crystal; space group; case; measured; method; remark; result
AgSn2; Fm-3m; In substituting for Sn, 1 in 16; -; r²SCAN; -; substitution energy -0.3 eV
(11-20)-oriented SrZnAlSi2 surface; P3m1; 4.2 Å thick layer; -; PBE; -; "mean distance to the nearest neighbour 2.589 Å; distance between the film's outermost nuclei 2.393 Å; shortest distance between two atoms 2.428 Å"
AlGaTeSe; -; sheet; -; vdW-DF2; doubtful: it includes the strain energy of another functional's geometry; formation energy -0.5 eV/atom
Cs4SnPb3I12; Im-3m; -; -; PBEsol; doubtful: the cell and its end members may not have kept one structure; energy of mixing from CsSnI3 and CsPbI3 in the Pm-3m structure 0.631 meV/atom
(100)-oriented alpha-PbO2-type stannic oxide surface; -; 7.1 Å thick layer; SnO2 (P42/mnm): electron affinity = 4.8 eV; PBE; -; electron affinity 6.4 eV
(010)-oriented FeTeS surface; Pmn2_1; 9.7 Å thick layer; -; PBE; doubtful; work function 5.0 eV
ordered In0.75Ga0.25Te0.5Se0.5; C2; -; -; PBEsol; -; "lattice constant a 10.53 Å; lattice constant b 8.158 Å; lattice constant c 6.674 Å; density 6.190 g/cm³; mean distance to the nearest neighbour 2.733 Å; β of the conventional cell 129.3 °"
SiGe; P3m1; (11-20) surface, 4.0 Å film, hydrogen-capped; -; PBE; -; "distance between the film's outermost nuclei other than H 1.991 Å; shortest distance between two atoms other than H 2.357 Å"
(010)-oriented orthorhombic zinc monoarsenide surface; -; 7.3 Å thick layer; -; HSE06@PBE; -; computed smallest direct gap 1.752 eV
(100)-oriented NiFe surface; C2/m; 16.2 Å thick layer; -; PBE; -; net magnetic moment 1.6 μB/atom
Sb2SeTe2; Pm; isolated sheet, 1 layer thick; bulk Sb2SeTe2 (alloy, R-3m): band gap = 0.24 eV (300 K, infrared transmission); HSE06@PBE; -; computed smallest direct gap 1.240 eV
Sn3S2Se4; P3m1; -; -; SevenNet-l3i5+D3(BJ) (machine-learned potential); -; "shear modulus (Hill average) 15.72 GPa; Young's modulus (Hill average) 40.12 GPa; elastic constant C11 90.80 GPa; elastic constant C12 36.42 GPa; elastic constant C13 13.97 GPa; elastic constant C33 24.37 GPa"